Li2Si2O5 (Pbcn): theory against experiment

Volume. Measurements give 11.06 Å³/atom (diffraction). Calculations give 11.02 Å³/atom with r²SCAN and 11.11 Å³/atom with HSE.